Sr2P (I41/amd)
functional: r2SCAN+SOC
volume: 41 Å³ per atom

AgMnO<sub>2</sub> (C2/m, no. 12)
functional: MS-PBEl
remark: not the ground state
largest spin moment on one atom: 3.710 μB

Ta<sub>5</sub>W (P-1, no. 2)
functional: HISS
density of states within about 0.4 eV of the Fermi level: 0.826 states/eV per atom

BaNa<sub>4</sub>Sb<sub>2</sub> (R-3m, no. 166)
functional: hybrid DFT (HSE06)
calculated smallest direct gap: 1.391 eV

Mg<sub>2</sub>N<sub>4</sub>TaV (P2/m, no. 10), lattice parameters set to Mg<sub>2</sub>TiTaN<sub>4</sub> values
functional: vdW-DF-cx
density of states within about 0.2 eV of the Fermi level: 0.356 states/eV per atom
spin polarisation near the Fermi level: 50.95 %
largest spin moment on one atom: 1.198 μB

BGaNP (P3m1, no. 156)
functional: r2SCAN+D3(BJ)
volume: 12 Å³ per atom

anti-CdCl2-type CY<sub>2</sub>
functional: DFT (r2SCAN)
remark: without LO-TO splitting
top optical phonon: 401 cm⁻¹

O<sub>2</sub>SSc<sub>2</sub> (P-3m1, no. 164), +3% isotropic strain within the (0001) plane
functional: DFT-PBEsol
energy relative to the unstrained cell: 18.17 meV/atom
mean in-plane stress, positive in tension: 7.126 GPa

Bi<sub>2</sub>KMg<sub>4</sub>Sb (P4/mmm, no. 123)
functional: DFT (LDA)
volume: 30 Å³ per atom

IrMoO<sub>6</sub>Ru (P3m1, no. 156), -0.5% isotropic strain within the (0001) plane
functional: HSE12s
net moment: 0.2 μB per atom

GaN (R3m, no. 160)
functional: r2SCAN+D3(BJ)
volume: 11 Å³ per atom
expt.: GaN (P63mc): volume 11.52 Å³/atom (diffraction)

AlIn<sub>2</sub>Ir<sub>3</sub>Ru<sub>3</sub>Zr<sub>3</sub> (Imm2, no. 44)
functional: MACE-MPA-0 (machine-learned potential)
volume: 17 Å³ per atom

Cd2Hg2SeTe3 (Pmm2)
functional: DFT (r2SCAN)
calculated smallest direct gap: 0.157 eV

CaNbNO2 (P4mm)
functional: DFT (r2SCAN)
energy of formation: -2.5 eV per atom

YCo2BSi (I4mm)
functional: SevenNet-l3i5 (machine-learned potential)
bulk modulus: 133 GPa

Pt<sub>2</sub>RhSc (P4/mmm, no. 123), lattice parameters set to ScRhAu<sub>2</sub> values
functional: DFT-PBEsol
density of states within about 0.2 eV of the Fermi level: 0.925 states/eV per atom
mean Fermi velocity: 3.928 10⁵ m/s
Drude plasma energy (mean over directions): 5.524 eV
Drude plasma energy (in the basal plane): 5.563 eV
Drude plasma energy (along c): 5.446 eV
resistivity times mean free path, ρλ (mean over directions): 7.919 10⁻¹⁶ Ω m²